trigonal MgAl2H8 (space group P-3m1, trigonal) by r2SCAN+D3(BJ) (remark: doubtful) -> lattice constant c 5.711 Å [expt.: a = 5.199, c = 5.858 Å (powder X-ray diffraction)]